DFT results

Crystal  Space group  Case  Method  Remark  Result  experiment
CuBS2  I-42d  As_B, 1/10 substitution  r2SCAN+D3(BJ)  -  theoretical largest spacing between adjacent energy levels near the Fermi level 1.206 eV; theoretical highest occupied to lowest unoccupied eigenvalue gap 1.206 eV  undoped CuBS2 (I-42d): band gap 3.61 eV (powder, UV-Vis diffuse reflectance)
HgZn2S3  Pmm2  Cd substituting for Hg, 12.5% Cd  HSE06 hybrid DFT  -  unit cell dimension a 3.932 angstrom; unit-cell parameter b 11.85 angstrom; cell parameter along the c axis 5.606 angstrom; mean distance between the dopant and its 4 nearest neighbours 2.523 angstrom; lattice volume change on a per-atom basis -0.070 %  -
PdAuSn4  P4/mmm  Cd_Sn, dopant: Cd, 25%  r2SCAN meta-GGA  -  N(E) within ~0.4 eV of E_F 0.344 states/eV per atom  -
Rh4Ni3Ge  I4/mmm  -  vdW-DF-C09  -  total magnetic moment per atom 0.13 Bohr magnetons per atom  -
(100)-oriented Ti4CO5 surface  C2/m  d_slab = 12.2 Å  DFT (PBEsol)  -  vacuum work function 3.46 eV  -
MgIrZn  Imma  Au_Ir, dopant: Au, 12.5%  r2SCAN meta-GGA  -  N(E) within ~0.4 eV of E_F 0.434 states/eV per atom  -
Pb5Se3Te2  Immm  (010) surface, 9.4 Å film  DFT (PBEsol)  -  ionization potential (IP) 4.46 eV  -
In7PAs6  P1  Sb_As (site 2 of 6), 1/12 substitution  MS1  doubtful: it includes the strain energy of another functional's geometry  substitution energy E_sub 0.41 eV  -
(100)-oriented titanium monosilicide surface  Cmmm  d_slab = 9.0 Å  HSE06 hybrid DFT  -  theoretical E_g 0.00 eV  bulk TiSi (Pnma): band gap 0 eV (metallic, no gap)
LaTa2N4  Cmcm  Y substituting for La, 1 in 6  r2SCAN meta-GGA  -  substitution energy E_sub -0.49 eV  -
SrRu2SiP  I4mm  (100) surface, 8.2 Å film  DFT (PBEsol)  -  E_surf 1.93 J m⁻²  -
InGaSe2  P3m1  V_Se× (site 4 of 4), 32-atom supercell, referenced to the pure elements  PET-OMat-S+D3(BJ) (machine-learned potential)  -  defect formation energy 2.97 eV  -
Au3Ag3Al2  P-62m  -  r2SCAN meta-GGA  -  N(E) within ~0.4 eV of E_F 0.206 states/eV per atom  -
(10-10)-oriented Ta2RuFe3 surface  P6_3/mmc  d_slab = 4.1 Å  r2SCAN meta-GGA  -  N(E) within ~0.2 eV of E_F 0.771 states/eV per atom; spin polarisation in the vicinity of the Fermi level -6.49 %; largest atomic spin magnetic moment 3.043 μ_B  -
Ba2SrB2O6  C2/m  Ba_i×, 33-atom supercell, referenced to the pure elements  DFT (PBEsol)  -  defect formation energy 4.43 eV  -
GdY2Ag3In3  Amm2  -  DFT (PBEsol)  -  ρ_calc 8.189 g/cm3; mean distance to the closest neighbouring atom 2.910 angstrom; unit cell dimension a 4.008 angstrom; unit-cell parameter b 13.26 angstrom; cell parameter along the c axis 7.653 angstrom; average nearest-neighbor distance around Gd (CN = 11) 3.227 angstrom  -
In3GaAl6As6Sb4  C2  -  PET-OMat-S+D3(BJ) (machine-learned potential)  -  E_form -0.17 eV atom⁻¹  -
CdPSe2S  C2/m  sheet, 1 monolayer  DFT-LDA  -  theoretical E_g 1.46 eV  -
NbPt4Pd2  C2/m  -  PET-OMAD-S (machine-learned potential)  -  bulk modulus 243 GPa  -
(110)-oriented Ra2LaOsO6 surface  Fm-3m  d_slab = 6.1 Å  HSE06 hybrid DFT  not the ground state  total magnetic moment per atom 0.30 Bohr magnetons per atom  -
MgSc2Sn  P4/mmm  neutral B interstitial, 32-atom cell, from the pure elements  DFT (PBEsol)  -  defect formation energy 0.95 eV  -
K4Mg4As2BiSb  I4mm  -  DFT (PBEsol)  -  modulus of rigidity (Hill average) 16.62 GPa; polycrystalline Young's modulus (Hill) 40.88 GPa; highest Γ-point phonon frequency of the simulation cell 293.3 cm-1; mixing enthalpy with respect to P4mm K2Mg2AsBi and P4mm K2Mg2AsSb 0.460 meV atom⁻¹; Hill-averaged Poisson ratio 0.230; longitudinal wave velocity of the polycrystalline aggregate 3.690 km/s  -
HfRhAs  -  (10-10) film, about 11 Å thick (on the ordered crystal's own axes), with Cr for the outermost Hf  HSE06 hybrid DFT  -  theoretical E_g 0.00 eV  -
HfCu4Al  F-43m  Cu_Hf×, 48 atoms per supercell  HISS  -  N(E) within ~0.4 eV of E_F 0.265 states/eV per atom  -